Computed values

Crystal	Symmetry	Case	Functional	Remark	Result	experimental value
monoclinic Ag3VO4	-	-	rev-vdW-DF2	-	cell volume per atom 14.5 Å^3/atom	volume 14.55 Å³/atom (153 K, diffraction)
orthorhombic CsPbBr3	Pnma, No. 62	structure relaxed with r2SCAN+rVV10	HLE17	-	theoretical Eg 2.92 eV	-
Tl2SeO4	Pnma	-	vdW-DF-cx	-	cell parameter a 7.952 Å; b 5.921 Å; c lattice constant 10.995 Å	a = 7.939, b = 6.084, c = 10.965 Å (diffraction, on the paper's own axes)
KY(TeO3)2	Pnma	-	HSE	-	theoretical direct band gap 4.42 eV	-
A15 V3Ir	-	-	r2SCAN0	-	ΘD 546 K	Debye temperature 460 K (A15)
cesium bismuth bromide (Cs3Bi2Br9)	P-3m1, No. 164	-	r2SCAN+rVV10	-	theoretical Eg 2.76 eV	optical gap 2.58 eV (layered vacancy-ordered triple perovskite, powder, 300 K, diffuse reflectance)
intermetallic YAu2	I4/mmm, No. 139	-	LAK	-	cell parameter a 3.808 Å; c lattice constant 9.248 Å	a = 3.691, c = 8.959 Å (MoSi2 type)
C15 YFe2	Fd-3m, No. 227	based on the r2SCAN crystal structure	RPA	-	formation energy from the elements -0.05 eV atom⁻¹	-
layered perovskite Sr2RuO4	I4/mmm	-	r2SCANh	-	theoretical Eg 1.06 eV	-
C16 Zr2Ni	I4/mcm, No. 140	-	optB86b-vdW	-	spin moment at the Ni site 0.00 μ_B	-
Li2CdGeS4	Pmn21, No. 31	-	revPBE+D3	-	cell parameter a 7.706 Å; b 6.658 Å; c lattice constant 6.317 Å	a = 7.737, b = 6.85, c = 6.369 Å (296 K, diffraction, on the paper's own axes)
KEuSiS4	P21	-	vdW-DF2	-	formation energy from the elements -1.41 eV atom⁻¹	-
Ag5IO6	R-3c, No. 167	-	r2SCAN+D3	-	cell volume per atom 13.4 Å^3/atom	volume 13.63 Å³/atom (diffraction)
CuNb3O8	P21/c	-	RPBE	-	theoretical direct band gap 0.90 eV	smallest direct gap 1.45 eV (powder, optical absorption edge)
Cs2NaBiCl6	Fm-3m	on the r2SCAN+rVV10 structure	HSE	-	theoretical Eg 4.70 eV	optical gap 3.1 eV (powder, diffuse reflectance)
bixbyite Gd2O3	-	-	rVV10	-	theoretical direct band gap 2.98 eV	Gd2O3 (C2/m): optical gap 5.1 eV (roughly, at an unstated temperature, by electron energy-loss spectroscopy, on a thinned polycrystal)
CdSiP2	I-42d, No. 122	-	r2SCAN+D4	-	cell volume per atom 21.0 Å^3/atom	-
α-ZrW2O8	-	-	rVV10	-	isotropic shear modulus 28.5 GPa; polycrystalline Young's modulus E 77.3 GPa; isotropic Poisson's ratio 0.359; elastic modulus C11 141 GPa; elastic modulus C12 66.7 GPa; elastic modulus C13 66.7 GPa	C11 127.6 GPa (alpha, cubic, single crystal, 300 K, pulse-echo ultrasound), C12 75.5 GPa (0 K, resonant ultrasound)
Ba2CuTeO6	C2/m, No. 12	-	vdW-DF-cx	-	formation energy from the elements -1.92 eV atom⁻¹	-
La4FeSb2Se10	Pbcm	-	GGA-PBE	-	formation energy from the elements -1.27 eV atom⁻¹	-
aluminum nitride (AlN)	F-43m, No. 216	-	revPBE+D3	-	theoretical Eg 3.36 eV	band gap 5.34 eV (zincblende)
alpha-SnO	P4/nmm	-	GGA-PBEsol	-	cell volume per atom 17.2 Å^3/atom	volume 17.46 Å³/atom (diffraction)
Ba2V4Te3O18	C2/c	-	GGA-PBE	it relaxed far from the starting structure	theoretical direct band gap 2.87 eV	-
mercury indium telluride (HgIn2Te4)	I-42m, No. 121	-	GGA-PBEsol	-	isotropic shear modulus 14.6 GPa; polycrystalline Young's modulus E 37.3 GPa; isotropic Poisson's ratio 0.279; elastic modulus C11 41.2 GPa; elastic modulus C12 26.0 GPa; elastic modulus C13 20.3 GPa	C11 43.1 GPa (defect stannite, single crystal, ultrasonic pulse superposition), C12 25.4 GPa (defect stannite, single crystal, 77 K, ultrasonic), C13 21.8 GPa (defect stannite, single crystal, 77 K or room temperature, ultrasonic pulse superposition)